According to PET-OMat-S (machine-learned potential), RbAu3Si (space group R3m) (+1.5% biaxial strain in the (11-20) plane) (remark: without LO-TO splitting) has a top optical phonon of 264 cm-1. According to HISS, Li5H4F (space group R-3m) has a calculated smallest direct gap of 5.355 eV. According to GW (G0W0@HSE06), Tl3VO4 (space group Imm2) (-0.75% uniaxial strain along [100]) (remark: doubtful: the step to a band edge, which was taken from another method's bands, may not hold here) has a calculated band gap of 3.76 eV. According to DFT-r2SCAN, RhCu2 (space group P-62m) has a net moment of 0.18 μB/atom. In the lab, BeTe (F-43m) shows a bulk modulus of 66.8 GPa (zinc blende (B3), powder, 300 K). According to AFQMC, B3 BeTe has a bulk modulus of 62 GPa. At the BEEF-vdW level, NbPt2 (space group Immm) (+4.5% shear strain between [100] and [001]) shows a calculated band gap of 0.00 eV. At the DFT (LDA) level, B4PAsSb2 (space group R3m) (+1% uniaxial strain along [11-20]) shows a calculated smallest direct gap of 1.214 eV. According to DFT-HSE06, half-Heusler ZrCoAs (+1.2% biaxial strain in the (001) plane) has a calculated band gap of 1.81 eV. At the HSEsol level, Mg5ZnSe (space group P4/mmm) shows a calculated band gap of 0.00 eV. According to DFT-r2SCAN, Mg5S2Se3 (space group Imm2) has a density of 2.831 g/cm³, a mean distance to the nearest neighbour of 2.492 Å, a lattice constant a of 4.124 Å, a lattice constant b of 20.63 Å, a lattice constant c of 5.828 Å and a mean distance from the Mg site to its 4 nearest neighbours of 2.526 Å. As measured, Si0.5Ge0.5 (alloy, amorphous) has an optical gap of 1.45 eV (film, hydrogenated a-Si,Ge:H, about 50 at.% Ge, glow discharge, Tauc plot). According to OFR2, ordered Si0.5Ge0.5 (space group P-6m2) (+0.5% biaxial strain in the (0001) plane) has a calculated band gap of 0.49 eV. According to DFT-PBEsol, HfTaTi2N4 (space group Cmmm) has a bulk modulus of 309 GPa. According to DFT-PBEsol, SrCa2SSe2 (space group Immm) has a static permittivity of 12.1. According to DFT (LDA), CoPtCu10 (space group C2/m) (at 3 GPa) has a density of states within about 0.4 eV of the Fermi level of 0.596 states/eV per atom, a spin polarisation near the Fermi level of -41.43 % and a largest spin moment on one atom of 1.135 μB. At the DFT-PBEsol level, ordered Ba0.5Ca0.5F2 (space group Cmcm) shows an energy of formation of -3.82 eV/atom. According to r2SCAN-L, ordered YSe0.75S0.25 (space group Pm-3m) (remark: doubtful: the k-mesh, or the interpolation on it, may be too coarse) has a density of states within about 0.2 eV of the Fermi level of 0.471 states/eV per atom. According to DFT-PBEsol, HfGaAl (space group Imma) has a volume of 16.5 Å³/atom. At the DFT-r2SCAN level, ScMo2Al4 (space group I4/mmm) shows a phonon-limited resistivity at 300 K of 19.6 μΩ cm. According to DFT-HSE06, half-Heusler TaFeSb (space group F-43m) has a calculated smallest direct gap of 2.425 eV. According to DFT-PBEsol, Cu3Y2AlO6 (space group C2/m) has a static permittivity of 11.5. According to DFT-PBEsol, Hf2TiC3 (space group I4/mmm) has a density of states within about 0.2 eV of the Fermi level of 0.140 states/eV per atom, a shear modulus (Hill average) of 186.1 GPa, a Young's modulus (Hill average) of 448.7 GPa, an elastic constant C11 of 498.9 GPa, an elastic constant C12 of 154.2 GPa and an elastic constant C13 of 107.2 GPa. At the optB88-vdW level, TaMo3Se7Te (space group P3m1) (at 4.5 GPa) shows a volume of 20.7 Å³/atom. According to DFT (LDA), Mg2CdZnS4 (space group Cm) has a volume of 21.6 Å³/atom. At the LDA+U level, 3R-CuInO2 (-0.5% uniaxial strain along [0001]) shows a calculated smallest direct gap of 1.212 eV. According to PET-OMat-S (machine-learned potential), ZnAl2SnAs4 (space group I-42m) has a shear modulus (Hill average) of 36.59 GPa, a Young's modulus (Hill average) of 91.00 GPa, an elastic constant C11 of 92.30 GPa, an elastic constant C12 of 43.25 GPa, an elastic constant C13 of 42.28 GPa and an elastic constant C33 of 92.00 GPa. At the DFT-PBEsol level, VZnGa2 (space group P4/mmm) shows a volume of 13.9 Å³/atom. According to GFN1-xTB (tight binding), ordered GaP0.6As0.4 (space group Imm2) has a bulk modulus of 64 GPa. At the DFT (LDA) level, Ti3Fe2Zn (space group P4/mmm) (at 7.5 GPa) shows a calculated band gap of 0.00 eV. According to DFT-PBEsol, LiHg2AlSe4 (space group I-4) (+2% biaxial strain in the (110) plane) (remark: doubtful) has a static permittivity of 14.8. At the r2SCAN+rVV10 level, CsRb3Co2O4 (space group Amm2) shows a net moment of 0.60 μB/atom. At the DFT-HSE06 level, Ti2CuAg3 (space group P-6m2) (+1.5% biaxial strain in the (11-20) plane, other dimensions held) shows a density of states within about 0.2 eV of the Fermi level of 0.585 states/eV per atom, an energy relative to the unstrained cell of 5.832 meV/atom and a mean in-plane stress, positive in tension of 3.652 GPa. At the SevenNet-0 (machine-learned potential) level, Nb8V (space group I4/mmm) shows an elastic constant C44 of 9.16 GPa, a Poisson's ratio (Hill average) of 0.465, a longitudinal speed of sound in a polycrystal of 4.836 km/s, a transverse speed of sound in a polycrystal of 1.237 km/s and an elastic Debye temperature of 160.9 K.